Computed values

1. cubic Hf3N4 (I-43d): HSE06 hybrid DFT calculated min. direct gap 1.95 eV [observed: band gap 2.05 eV (soft X-ray absorption and emission spectroscopy)]
2. SrBiFeTiO6 (R3): r2SCAN meta-GGA crystallographic density Dx 6.66 g/cm^3, E_compound − E_competing phases 28 meV atom⁻¹, E_coh 5.49 eV atom⁻¹
3. Li2SiSe3 (Cc): derived from AMSET without the carriers' screening of phonons (r2SCAN's bands fitted to HSE06's, with spin-orbit coupling), and from the phonons' Boltzmann equation (r2SCAN+rVV10) maximum n-type thermoelectric figure of merit at 600 K (κL scaled from 300 K) 0.186
4. CaMgF4 (P21/c): r2SCAN meta-GGA ΔEf -4.01 eV atom⁻¹
5. Y3VO6 (R-3): HSE06 hybrid DFT calculated min. direct gap 3.11 eV
6. CaPdAlSi2 (I-4m2): r2SCAN meta-GGA B0 102 GPa
7. MgTi4Co5 (R-3m): r2SCAN meta-GGA B0 149 GPa
8. BaB2S4 (Cc): r2SCANh calculated band gap 3.66 eV
9. Cd4MnTe5 (I-4): r2SCAN meta-GGA B0 40 GPa
10. half-Heusler ScNiBi: r2SCAN+rVV10 calculated band gap 0.26 eV
11. RbGeB3O7 (Pna21): HSE06 hybrid DFT calculated band gap 6.70 eV
12. monoclinic AlNbO4 (C2/m): G0W0@r2SCAN (with r2SCAN's spin-orbit coupling added) calculated spin-orbit-corrected G0W0 minimum direct gap 6.15 eV, calculated difference between the direct and fundamental band gaps (G0W0+SOC) 0.21 eV
13. KAuSe (Cmcm): r2SCAN+rVV10 B0 20 GPa
14. MgGa2 (P6/mmm): r2SCAN meta-GGA mean atomic volume 18.1 Å³ per atom [observed: MgGa2 (P63/mmc): volume 19.01 Å³/atom (diffraction)]
15. BiGaSe3 (P21/m): r2SCAN meta-GGA mean atomic volume 30.2 Å³ per atom
16. Hf4TaN5 (I4/m): r2SCAN meta-GGA crystallographic density Dx 14.07 g/cm^3, E_compound − E_competing phases 97 meV atom⁻¹, E_coh 7.44 eV atom⁻¹, N(EF) 0.22 per eV per atom